Task: estimate the PBEsol result for ScZrRuCo (space group P4mm).
Answer: elastic Debye temperature 400.0 K

Task: estimate the HSE06 result for ordered Ba0.8Ca0.2Se (space group R-3m) (+2.25% shear strain between [0001] and [1-100]).
Answer: computed smallest direct gap 3.013 eV

Task: estimate the PBEsol+DMFT result for heazlewoodite-type Ni3Se2.
Answer: largest lasting moment of a d shell in the paramagnet 0.098 μB, largest instantaneous moment of a d shell 1.022 μB and mass enhancement of the quasiparticles 1.562

Task: estimate the PBEsol+SOC result for full-Heusler MnCo2Si (-0.5% biaxial strain in the (001) plane).
Answer: magnetic moment 1.25 μB per atom
As measured, unstrained MnCo2Si (L2_1 Heusler, Fm-3m) has a saturation moment per atom of 1.25 μB.

Task: estimate the HSEsol result for TiCuAl2 (space group I-4m2).
Answer: density of states within about 0.2 eV of the Fermi level 0.590 states/eV per atom, mean Fermi velocity 4.856 10⁵ m/s, shear modulus (Hill average) 59.76 GPa, Young's modulus (Hill average) 154.1 GPa, Poisson's ratio (Hill average) 0.289 and longitudinal speed of sound in a polycrystal 6.528 km/s

Task: estimate the PBEsol result for HfSi2C3 (space group P3m1).
Answer: computed smallest direct gap 1.037 eV

Q: What does PBEsol give for ZrAu (space group Cmcm) (on the lattice of ZrRh)?
A: The density of states within about 0.2 eV of the Fermi level is 0.951 states/eV per atom, the mean Fermi velocity is 2.708 10⁵ m/s, the Drude plasma energy (mean over directions) is 3.894 eV and the resistivity times mean free path, ρλ (mean over directions) is 11.32 10⁻¹⁶ Ω m².

Task: estimate the PBEsol result for InAl2Sb3 (space group Pmn2_1).
Answer: transverse speed of sound in a polycrystal 2.331 km/s and elastic Debye temperature 246.1 K

Task: estimate the PET-MAD-S 1.6 (machine-learned potential) result for RbIn2BiI6 (space group R3).
Answer: formation energy -0.88 eV per atom

Task: estimate the HSE06 result for Ba2PBr (space group R-3m) (on the lattice of Ba2PCl).
Answer: computed band gap 1.71 eV

Task: estimate the BLYP result for MoPt4 (space group I4/m) (+1% biaxial strain in the (001) plane).
Answer: volume 16.6 Å³ per atom

Q: What does PBEsol give for AgTaCu2 (space group P-6m2)?
A: The volume is 14.6 Å³ per atom.

Task: estimate the HSE06 result for LaSc2Zn (space group P4mm).
Answer: volume 25.8 Å³ per atom

Q: What does N12-SX give for CaAg2Se2 (space group P-3m1) (on the lattice of SrAg2Se2)?
A: The computed smallest direct gap is 1.386 eV.

Q: What does PBEsol give for NaLaIn2Cl6 (space group R3)?
A: The static dielectric constant is 14.2.

Task: estimate the PET-OMat-S (machine-learned potential) result for YCo2Zn (space group R3m) (remark: without LO-TO splitting).
Answer: highest zone-center phonon 234 cm⁻¹

Task: estimate the GW (G₀W₀@PBE) result for N3Cl (space group Cmc2_1) (at 4 GPa).
Answer: computed band gap 4.90 eV

Q: What does r2SCAN0 give for Sb2Te5 (space group Fdd2) (remark: doubtful: it relaxed to a cell whose proportions differ from the given one's by over 8%)?
A: The computed smallest direct gap is 2.340 eV.

Q: What does r²SCAN give for Ti2TaCu3 (space group P2/m)?
A: The volume is 14.3 Å³ per atom.

Q: What does MACE-MPA-0 (machine-learned potential) give for Mg3Sr3As4P2 (space group P-62m)?
A: The lowest optical phonon at the zone centre (negative if imaginary) is 71.86 cm⁻¹.

Task: estimate the PBEsol result for Mg3Rh2Cu (space group P4/mmm).
Answer: density of states within about 0.2 eV of the Fermi level 0.341 states/eV per atom, shear modulus (Hill average) 53.27 GPa, Young's modulus (Hill average) 137.1 GPa, elastic constant C11 147.9 GPa, elastic constant C12 95.71 GPa and elastic constant C13 77.52 GPa

Q: What does PET-OMAD-S (machine-learned potential) give for YPt3B (space group P4mm)?
A: The bulk modulus is 190 GPa.
In the lab, it shows a bulk modulus of 185 GPa (synchrotron powder XRD in a diamond anvil cell with He).

Task: estimate the HISS result for Sc3Si2 (space group P4/mbm).
Answer: computed band gap 0.00 eV

Task: estimate the r²SCAN result for Cs2SeF2Cl4 (space group I4/mmm).
Answer: volume 29.1 Å³ per atom

Q: What does PBEsol give for AgInS2 (space group R3m)?
A: The volume is 24.1 Å³ per atom.
Experiment gives AgInS2 (R-3m) a volume of 19.76 Å³/atom (diffraction).

Q: What does PBEsol give for Hf2AlC (space group R3m) (on the lattice of Hf2GaC)?
A: The density of states within about 0.2 eV of the Fermi level is 0.280 states/eV per atom and the mean Fermi velocity is 5.550 10⁵ m/s.

Q: What does LDA give for BeCd3Te4 (space group I-42m)?
A: The formation energy is -0.35 eV per atom.

Task: estimate the PBEsol result for ordered LiAlSe0.5S1.5 (space group C2) (remark: doubtful).
Answer: hole mass (harmonic mean over directions) 0.694 m_e

Q: What does r²SCAN give for Hf5Ta (space group P-62m)?
A: The lowest optical phonon at the zone centre (negative if imaginary) is 69.76 cm⁻¹.

Task: estimate the optPBE-vdW result for herzenbergite (SnS) (+1% uniaxial strain along [001]).
Answer: energy relative to the unstrained cell 0.109 meV/atom and uniaxial stress, positive in tension 0.164 GPa

Task: estimate the r²SCAN result for Ti3O4 (space group I4/mmm).
Answer: lattice constant a 4.124 Å, lattice constant c 8.158 Å, density 4.968 g/cm³ and mean distance to the nearest neighbour 2.049 Å

Task: estimate the HSE06 result for TiRh2In (space group P4/mmm).
Answer: volume 15.5 Å³ per atom